First-principles data

* bct elemental tin [I4/mmm, #139]: PBE DOS within ~0.2 eV of E_F 0.572 states/eV per atom, mean Fermi velocity ⟨v_F⟩ 14.65 10⁵ m/s, Hill-averaged shear modulus G_H 9.72 GPa, Hill-averaged Young's modulus 27.22 GPa, single-crystal elastic constant C11 48.92 GPa, single-crystal elastic constant C12 41.85 GPa; vs experiment: Sn (I41/amd): Young's modulus 55 GPa (298 K); Sn (β-Sn (white), I41/amd): shear modulus 19.9 GPa
* ordered CsSn0.5Ge0.5Br3 [P4/m, #83]: MACE-MPA-0 (machine-learned potential) E_form -1.33 eV/atom
* MoCo [P4/mmm, #123]: PBE average volume per atom 13.4 A^3/atom
* SrSnNbTiO6 [F-43m, #216], pressurized to 5 GPa: PBEsol DOS within ~0.2 eV of E_F 0.256 states/eV per atom
* 2H-tungsten(IV) telluride [P6_3/mmc, #194]: rev-vdW-DF2 lattice parameter a 3.536 Å, length of lattice vector c 14.12 Å, crystal density 9.541 g/cm^3, mean nearest-neighbour distance 2.737 Å, minimum distance from Te to its nearest neighbors 2.737 Å, distance from tellurium to the furthest atom in its first coordination sphere 2.737 Å; vs experiment: WTe2 (Pmn21): density 9.4 g/cm³
* YAlN2 [P-4m2, #115], Pm ordering, 67% unlike pairs: HSE06@PBE computed energy band gap 1.95 eV
* ordered Hf0.5Ti0.5N [P-6m2, #187], uniaxial strain ∥ [1-100]: +1%: CHGNet 0.3.0 (machine-learned potential) strain-induced change in total energy 0.497 meV/atom, σ_uniaxial (tensile > 0) 1.511 GPa
* CsCdIBr2 [P4/mmm]: PBE (remark: doubtful: the gap is so narrow that the bands may be inverted) harmonic average of the effective mass of holes over crystal directions 1.108 m₀
* Na2MgGeO4 [C2/m], -1.5% biaxial strain in the (001) plane: PBEsol computed energy band gap 2.91 eV
* PtSe2, sheet, on the lattice of ZrSe2: CHGNet 0.3.0 (machine-learned potential) wavenumber of the lowest-lying optical phonon at the Brillouin zone centre (negative if imaginary) 94.80 cm⁻¹
* YPaO4 [I4_1/amd, #141], +4.5% (001) biaxial strain, out-of-plane dimension fixed: HSE06 computed direct band gap 4.150 eV
* In3P2As [I-4m2, #119]: r2SCAN average volume per atom 26.6 A^3/atom
* YLuSi2O7 [C2, #5], in the unit cell of LuInSi2O7: r2SCAN electron effective mass 0.49 m₀
* FeMn2CSn [P4/mmm, #123], uniaxial strain ∥ [100]: +1.5%: PBE DOS within ~0.2 eV of E_F 0.895 states/eV per atom, spin polarization near the Fermi level -11.19 %, maximum spin magnetic moment on a single atom 1.543 Bohr magnetons, strain-induced change in total energy 2.260 meV/atom, σ_uniaxial (tensile > 0) 4.036 GPa
* Sr2ZrSnO6 [I4/m], -0.75% biaxial strain in the (001) plane: PET-MAD-S 1.6 (machine-learned potential) strain-induced change in total energy 1.376 meV/atom, half-trace of the in-plane stress tensor (compression negative) -2.173 GPa
* aluminium oxide [P3_121, #152]: PBEsol static dielectric constant ε_0 7.6; vs experiment: Al2O3 (phase not stated): static permittivity 10 (alumina)
* Hf3Zr2Si4N [R3m]: vdW-DF (remark: doubtful: it includes the strain energy of another functional's geometry) E_form -0.67 eV/atom
* La3Ti2N3O4 [I-4m2, #119], -4.5% (001) biaxial strain, out-of-plane dimension fixed: PBEsol mean nearest-neighbour distance 2.084 Å, minimum distance from La to its nearest neighbors 2.310 Å, distance from lanthanum to the furthest atom in its first coordination sphere 2.856 Å
* GeBi2SeTe3 [R3m]: rVV10 (remark: doubtful) DOS within ~0.2 eV of E_F 0.192 states/eV per atom
* quartz (silicon(IV) oxide) [P3_121, #152], (0001) biaxial strain, ε = -2%: PBE+D3(BJ) computed direct band gap 6.188 eV; vs experiment: unstrained SiO2 (P42/mnm): optical gap 8.75 eV (single crystal, 290 K, optical absorption threshold)
* Cr3Si [Fm-3m], +2% biaxial strain in the (110) plane: MS2 (remark: doubtful) average volume per atom 11.9 A^3/atom; vs experiment: unstrained Cr3Si (Pm-3n): volume 11.81 Å³/atom (diffraction)
* ordered GeSe0.5Te0.5 [R-3m, #166]: PBE (remark: doubtful: the gap is so narrow that the bands may be inverted) harmonic average of the effective mass of holes over crystal directions 0.040 m₀
* ordered LaTa0.5Nb0.5O4 [C2, #5], -2.25% (100) biaxial strain, out-of-plane dimension fixed: PET-OMat-S+D3(BJ) (machine-learned potential) strain-induced change in total energy 13.07 meV/atom, half-trace of the in-plane stress tensor (compression negative) -7.198 GPa
* FeNi [R-3m]: EAM (force field) average volume per atom 11.2 A^3/atom; vs experiment: FeNi (P4/mmm): volume 11.49 Å³/atom (diffraction)
* ordered Mg0.375Cd0.625O [Pm, #6]: LDA average volume per atom 14.1 A^3/atom
* Mg2GePBr3 [P4/mmm, #123]: PET-OMAD-S (machine-learned potential) (remark: without LO-TO splitting) top zone-centre optical mode 235 cm⁻¹
* ScInAlN3 [P3m1, #156]: PBE E_form -0.83 eV/atom
* ordered In0.5Al1.5O3 [R32, #155], R3 ordering, 38% unlike pairs: PBE crystal density 4.944 g/cm^3, mean nearest-neighbour distance 1.910 Å, lattice parameter a 5.006 Å, length of lattice vector c 27.09 Å
* Ta2NbN3 [P-62m, #189]: r2SCAN DOS within ~0.4 eV of E_F 0.097 states/eV per atom
* vanadium(IV) oxide [I4/mmm, #139]: PBEsol average volume per atom 23.1 A^3/atom; vs experiment: VO2 (P21/c): volume 9.84 Å³/atom (diffraction)
* CsCl-type rhodium aluminide: PBEsol average volume per atom 13.1 A^3/atom
* thallous fluoride [Fm-3m, #225]: PBE+SOC computed direct band gap 1.847 eV